DFT results

[RPBE] BaSO4 [P6222], compare: structure: volume calculated with the RPBE functional = 20.86 A^3/atom, ΔEf (RPBE) = -2.065 eV atom⁻¹ [experiment: BaSO4 (Pnma): volume = 14.45 Å³/atom (diffraction), formation enthalpy = -1473.2 kJ/mol (298 K)]
[RPBE] PrCo2As2 [I4/mmm], compare: mixture (remark: 4f levels left out): volume calculated with the RPBE functional = 17.47 A^3/atom, ΔEf (RPBE) = -0.644 eV atom⁻¹
[RPBE] magnesium telluride (MgTe) [Pm-3n, #223], compare: structure: volume calculated with the RPBE functional = 44.01 A^3/atom, ΔEf (RPBE) = -0.839 eV atom⁻¹ [experiment: MgTe (P63mc): volume = 32.42 Å³/atom (diffraction); MgTe (phase not stated): formation enthalpy = -209.3 kJ/mol, or -1.085 eV/atom (298.15 K)]
[RPBE] GeBO2 [C2, #5], compare: mixture: volume calculated with the RPBE functional = 16.37 A^3/atom, ΔEf (RPBE) = -1.632 eV atom⁻¹
[RPBE] pentaniobium trisilicide (Nb5Si3) [I4/mcm, #140], compare: mixture: volume calculated with the RPBE functional = 16.47 A^3/atom, ΔEf (RPBE) = -0.673 eV atom⁻¹ [experiment: volume = 16.03 Å³/atom (diffraction), formation enthalpy = -451.9 kJ/mol, or -0.5855 eV/atom (tetragonal, 298 K)]